* SnGeO2 (space group #129), (001) biaxial strain, ε = +0.75%: HSE06@PBE calculated lowest direct bandgap 2.638 eV
* MoRu (space group Amm2): r²SCAN calculated band-gap energy 0.0 eV [measured: Mo0.5Ru0.5 (alloy): band gap = 0 eV (a metal, no gap)]
* NbMoS4 (space group #187), uniaxial strain ∥ [1-100]: +1%: r²SCAN density of electronic states g(E) within roughly 0.2 eV on either side of the Fermi level 0.420 states/eV per atom
* WSSe, sheet: HSE calculated band-gap energy 2.4 eV
* TiSi2 (titanium disilicide) (space group #225): PET-MAD-S 1.6 (machine-learned potential) (remark: doubtful: the cell is unstable against strain in DFT) elastic stiffness constant C11 49.53 GPa, elastic stiffness constant C12 146.4 GPa, elastic stiffness constant C44 -106.7 GPa
* Zr3CN2 (space group #164), (11-20) biaxial strain, ε = -1.5%: GGA-PBE density of electronic states g(E) within roughly 0.2 eV on either side of the Fermi level 0.292 states/eV per atom
* AgCuAl (space group Imm2), at 1.5 GPa: GGA-PBEsol calculated band-gap energy 0.0 eV
* 2H-tungsten diselenide, uniaxial strain ∥ [1-100]: +1.6%: PBE+D3(BJ) average volume per atom 20 A^3/atom [measured: unstrained WSe2 (P63/mmc): volume = 20.26 Å³/atom (diffraction)]
* GaAl5Sb6 (space group #156): GGA-PBEsol density 4.429 g cm⁻³, mean distance to the closest neighbouring atom 2.665 Å, unit cell dimension a 4.359 Å, lattice constant c 21.31 Å, average Sb-site bond length (4 nearest neighbors) 2.667 Å
* WMoO4 (space group #65), uniaxial strain ∥ [010]: -0.75%: RPBE calculated band-gap energy 0.0 eV
* Mo5B2Si T2 phase, (001) biaxial strain, ε = +2.4%: GGA-PBE density of electronic states g(E) within roughly 0.4 eV on either side of the Fermi level 0.648 states/eV per atom
* PdZn3 (space group #187), keeping the PdAg3 lattice: r²SCAN+rVV10 (remark: doubtful) density of electronic states g(E) within roughly 0.2 eV on either side of the Fermi level 0.386 states/eV per atom, mean magnitude of the group velocity on the Fermi surface 7.033 10⁵ m/s
* zinc-blende gallium bismuthide (space group #216), uniaxial strain ∥ [001]: +0.8%: WC (remark: doubtful: the k-mesh, or the interpolation on it, may be too coarse) density of electronic states g(E) within roughly 0.2 eV on either side of the Fermi level 0.118 states/eV per atom
* Ge4Se3Te (space group #6), (001) biaxial strain, ε = -2%: vdW-DF-cx average volume per atom 24 A^3/atom
* CaPd5 (space group #191), keeping the SrPd5 lattice: LDA mean distance to the closest neighbouring atom 2.717 Å, average Ca-site bond length (18 nearest neighbors) 3.303 Å
* W2C (tungsten semicarbide) (space group #58): GGA-PBEsol calculated band-gap energy 0.0 eV [measured: W2C (hexagonal): band gap = 0 eV (a metal, no gap)]